First-principles data

half-Heusler ScNiSb, temp. 300 K / DFT-r2SCAN / lattice thermal conductivity 14 W/(m K) / isotopically pure lattice thermal conductivity 15 W/(m K) / lattice thermal conductivity in 100 nm grains 8.7 W/(m K) / lattice thermal diffusivity 7.0 mm²/s / isochoric heat capacity 2.07 MJ/(m³ K) / heat capacity weighted anharmonic linewidth percent of frequency 0.47 [experimental value: thermal conductivity 8.1 W/(m K) (295 K, measured total)]
tetragonal BeCdGe<sub>2</sub>As<sub>4</sub> (No. 82), temp. 600 K / DFT-r2SCAN / lattice thermal conductivity 6.4 W/(m K) / isotopically pure lattice thermal conductivity 6.4 W/(m K) / lattice thermal conductivity in 100 nm grains 3.2 W/(m K) / lattice thermal diffusivity 3.5 mm²/s / isochoric heat capacity 1.80 MJ/(m³ K) / heat capacity weighted anharmonic linewidth percent of frequency 1.7
rhombohedral In<sub>6</sub>IrO<sub>12</sub> (No. 148), temp. 300 K / DFT-r2SCAN / lattice thermal conductivity (a) 3.1 W/(m K) / lattice thermal conductivity (b) 3.1 W/(m K) / lattice thermal conductivity (c) 4.7 W/(m K)
monoclinic Pb<sub>2</sub>Ge(SeO<sub>3</sub>)<sub>4</sub> (No. 14), temp. 600 K / DFT-r2SCAN / lattice thermal conductivity 0.98 W/(m K) / isotopically pure lattice thermal conductivity 0.98 W/(m K) / lattice thermal conductivity in 100 nm grains 0.90 W/(m K) / lattice thermal diffusivity 0.38 mm²/s / isochoric heat capacity 2.60 MJ/(m³ K) / heat capacity weighted anharmonic linewidth percent of frequency 5.7
Zr2TeS3 (C2/m), at 600 K / r2SCAN+rVV10 / lattice thermal conductivity 2.6 W/(m K) / isotopically pure lattice thermal conductivity 2.6 W/(m K) / lattice thermal conductivity in 100 nm grains 1.9 W/(m K) / lattice thermal diffusivity 1.6 mm²/s / isochoric heat capacity 1.59 MJ/(m³ K) / heat capacity weighted anharmonic linewidth percent of frequency 5.7
hexagonal W<sub>2</sub>Se<sub>3</sub>S (No. 187), temp. 600 K / r2SCAN+rVV10 / lattice thermal conductivity (a) 38 W/(m K) / lattice thermal conductivity (b) 38 W/(m K) / lattice thermal conductivity (c) 0.65 W/(m K)
tetragonal GaMoO<sub>4</sub> (No. 109), temp. 600 K / r2SCAN+U / lattice thermal conductivity 5.9 W/(m K) / isotopically pure lattice thermal conductivity 5.9 W/(m K) / lattice thermal conductivity in 100 nm grains 4.5 W/(m K) / lattice thermal diffusivity 1.6 mm²/s / isochoric heat capacity 3.57 MJ/(m³ K) / heat capacity weighted anharmonic linewidth percent of frequency 4.0
trigonal Ca<sub>2</sub>SnI<sub>6</sub> (No. 162), temp. 300 K / r2SCAN+rVV10 / lattice thermal conductivity 0.96 W/(m K) / isotopically pure lattice thermal conductivity 0.97 W/(m K) / lattice thermal conductivity in 100 nm grains 0.79 W/(m K) / lattice thermal diffusivity 0.96 mm²/s / isochoric heat capacity 1.00 MJ/(m³ K) / heat capacity weighted anharmonic linewidth percent of frequency 2.8
monoclinic InSbTe<sub>3</sub> (No. 11), temp. 300 K / r2SCAN+rVV10 / lattice thermal conductivity (a) 1.4 W/(m K) / lattice thermal conductivity (b) 1.6 W/(m K) / lattice thermal conductivity (c) 0.46 W/(m K)
orthorhombic La<sub>2</sub>MgZnS<sub>5</sub> (No. 36), temp. 600 K / DFT-r2SCAN / lattice thermal conductivity (a) 1.7 W/(m K) / lattice thermal conductivity (b) 1.1 W/(m K) / lattice thermal conductivity (c) 1.1 W/(m K)
C40 chromium disilicide (No. 180), temp. 300 K / DFT-r2SCAN / lattice thermal conductivity 28 W/(m K) / isotopically pure lattice thermal conductivity 30 W/(m K) / lattice thermal conductivity in 100 nm grains 18 W/(m K) / lattice thermal diffusivity 9.8 mm²/s / isochoric heat capacity 2.88 MJ/(m³ K) / heat capacity weighted anharmonic linewidth percent of frequency 0.33 [experimental value: thermal conductivity 6.28 W/(m K)]
Sc2Se3 (C2/c), at 300 K / DFT-r2SCAN / lattice thermal conductivity (a) 3.7 W/(m K) / lattice thermal conductivity (b) 3.6 W/(m K) / lattice thermal conductivity (c) 4.4 W/(m K)
C (Fd-3m), at 300 K / DFT-r2SCAN / lattice thermal conductivity 2300 W/(m K) / isotopically pure lattice thermal conductivity 3300 W/(m K) / lattice thermal conductivity in 100 nm grains 310 W/(m K) / lattice thermal diffusivity 1300 mm²/s / isochoric heat capacity 1.81 MJ/(m³ K) / heat capacity weighted anharmonic linewidth percent of frequency 0.026 [experimental value: thermal conductivity 2000 W/(m K) (diamond, 293 K)]
orthorhombic Li<sub>2</sub>NiO<sub>2</sub>, temp. 300 K / r2SCAN+U / lattice thermal conductivity (a) 66 W/(m K) / lattice thermal conductivity (b) 17 W/(m K) / lattice thermal conductivity (c) 23 W/(m K)
orthorhombic BaCuF<sub>5</sub> (No. 71), temp. 300 K / DFT-r2SCAN / lattice thermal conductivity 1.3 W/(m K) / isotopically pure lattice thermal conductivity 1.3 W/(m K) / lattice thermal conductivity in 100 nm grains 1.2 W/(m K) / lattice thermal diffusivity 0.50 mm²/s / isochoric heat capacity 2.58 MJ/(m³ K) / heat capacity weighted anharmonic linewidth percent of frequency 7.2
tetragonal ScGeTaO<sub>6</sub> (No. 102), temp. 600 K / DFT-r2SCAN / lattice thermal conductivity 5.2 W/(m K) / isotopically pure lattice thermal conductivity 5.2 W/(m K) / lattice thermal conductivity in 100 nm grains 4.0 W/(m K) / lattice thermal diffusivity 1.5 mm²/s / isochoric heat capacity 3.46 MJ/(m³ K) / heat capacity weighted anharmonic linewidth percent of frequency 4.0
CsNdHgSe3 (Cmcm), at 300 K / r2SCAN+rVV10 / lattice thermal conductivity 0.90 W/(m K) / isotopically pure lattice thermal conductivity 0.91 W/(m K) / lattice thermal conductivity in 100 nm grains 0.73 W/(m K) / lattice thermal diffusivity 0.72 mm²/s / isochoric heat capacity 1.26 MJ/(m³ K) / heat capacity weighted anharmonic linewidth percent of frequency 3.4
monoclinic Ag<sub>2</sub>Al<sub>2</sub>TeS<sub>3</sub> (No. 5), temp. 300 K / DFT-r2SCAN / lattice thermal conductivity 0.76 W/(m K) / isotopically pure lattice thermal conductivity 0.77 W/(m K) / lattice thermal conductivity in 100 nm grains 0.63 W/(m K) / lattice thermal diffusivity 0.48 mm²/s / isochoric heat capacity 1.60 MJ/(m³ K) / heat capacity weighted anharmonic linewidth percent of frequency 4.7
NiZrTeO6 (P-31c), at 300 K / r2SCAN+U / lattice thermal conductivity (a) 4.6 W/(m K) / lattice thermal conductivity (b) 4.6 W/(m K) / lattice thermal conductivity (c) 4.0 W/(m K)
orthorhombic MnFeGaO<sub>4</sub> (No. 74), temp. 600 K / r2SCAN+U / lattice thermal conductivity (a) 7.1 W/(m K) / lattice thermal conductivity (b) 7.0 W/(m K) / lattice thermal conductivity (c) 7.4 W/(m K)
tetragonal niobium monoarsenide (NbAs) (No. 109), temp. 300 K / DFT-r2SCAN (remark: metallic, and in good metals electrons carry most of the heat; the lattice part leaves out scattering by electrons, so may be too high) / lattice thermal conductivity (a) 59 W/(m K) / lattice thermal conductivity (b) 59 W/(m K) / lattice thermal conductivity (c) 30 W/(m K)
rhombohedral CrP<sub>2</sub>S<sub>6</sub> (No. 146), temp. 600 K / r2SCAN+rVV10 (remark: metallic, and in good metals electrons carry most of the heat; the lattice part leaves out scattering by electrons, so may be too high) / lattice thermal conductivity (a) 5.4 W/(m K) / lattice thermal conductivity (b) 5.4 W/(m K) / lattice thermal conductivity (c) 1.0 W/(m K)
orthorhombic La<sub>3</sub>MoO<sub>7</sub> (No. 19), temp. 300 K / r2SCAN+U / lattice thermal conductivity 1.9 W/(m K) / isotopically pure lattice thermal conductivity 1.9 W/(m K) / lattice thermal conductivity in 100 nm grains 1.6 W/(m K) / lattice thermal diffusivity 0.85 mm²/s / isochoric heat capacity 2.28 MJ/(m³ K) / heat capacity weighted anharmonic linewidth percent of frequency 3.9
Sr3Ga3SbSi2O14 (P321), at 300 K / DFT-r2SCAN / lattice thermal conductivity (a) 1.6 W/(m K) / lattice thermal conductivity (b) 1.6 W/(m K) / lattice thermal conductivity (c) 2.7 W/(m K)